DFT results

In the lab, Mg0.5Zn0.5O (alloy, P63mc) shows a band gap of 4.5 eV (film). We ran HSE06 on ordered Mg0.5Zn0.5O(11-20) surface in R-3m, rhombohedral (thickness t = 7.6 Å) and found that its computed Eg (direct) is 2.299 eV. We ran HSE06@PBE on Bi3SbS3Te3 in Cm, monoclinic and found that its computed Eg (direct) is 1.086 eV. Measurements on MgGeN2 (Pna21) find a band gap of 4.28 eV (film, optical transmittance). When the (11-20) surface of MgGeN2 in P3m1 (4.9 Å film) is calculated with PBE, the computed Eg (direct) is 0.839 eV. We ran HSE06@PBE on a (001) film of HfO2 (about 8 Å thick, with Zr for the outermost Hf) and found that its computed Eg (direct) is 4.930 eV. In experiments on bulk PbO (P4/nmm), the smallest direct gap is 2.84 eV (300 K, optical absorption). When a sheet of PbO in Pmn21 (3 layers) is calculated with r2SCAN+D3(BJ) (remark: doubtful: the k-points may have missed a band edge, or a crossing of bands), the computed Eg (direct) is 2.447 eV. When the (001) surface of Li2HOI in Pnma (6.6 Å film) is calculated with HSE06, the computed Eg (direct) is 4.943 eV. When ordered Cd0.6Hg0.4Se0.2Te0.8(100) surface in I-4m2, tetragonal (thickness t = 9.3 Å) is calculated with WC, the computed Eg (direct) is 1.064 eV. We ran PBE+D3(BJ) on a 2D form of HfSn4S10 in C2/m, monoclinic (1-layer slab) (remark: doubtful: the k-mesh, or the interpolation on it, may be too coarse) and found that its computed Eg (direct) is 1.435 eV. When ordered In0.2Al0.8Sb(11-20) surface in R3m, rhombohedral (thickness t = 6.7 Å) is calculated with PBE (remark: doubtful: the gap is so narrow that the bands may be crossed or inverted), the computed Eg (direct) is 0.289 eV. When Ca4Sb2Se in P-6m2, hexagonal is calculated with PBEsol, the computed Eg (direct) is 1.138 eV. Experiment gives GaAs (F-43m) a band gap of 1.42 eV (cubic, direct). When zincblende gallium monoarsenide is calculated with PBEsol, the computed Eg (direct) is 0.199 eV. When the (100) surface of Zn3SeTe2 in Imm2 (8.4 Å film) is calculated with HSE06@PBE, the computed Eg (direct) is 2.762 eV. When bulk WS2 (P63/mmc) is measured, the smallest direct gap is 1.97 eV (spectroscopic ellipsometry). We ran PBE0@PBE on a sheet of 2H-WS2 in P63/mmc (3 layers) and found that its computed Eg (direct) is 2.989 eV. Experiment gives LaScO3 (Pnma) a band gap of 6.0 eV (onset of optical conductivity). We ran PBE on orthorhombic lanthanum scandium oxide in Pnma, orthorhombic and found that its computed Eg (direct) is 3.916 eV. We ran PBEsol on the (11-20) surface of B2NP in R3m (8.6 Å film) and found that its computed Eg (direct) is 0.938 eV. Experiment gives bulk GeO2 (rutile, P42/mnm) a band gap of 4.68 eV (10 K, optical absorption). When rutile germanium(IV) oxide(100) surface (thickness t = 6.6 Å) is calculated with HSE06@PBE, the computed Eg (direct) is 4.146 eV.